formula; space group; experiment; theory; computed bandgap energy [eV]
FeSi4P4; P1; band gap = 1.18 eV (powder, diffuse reflectance); DFT (r2SCAN); 1.29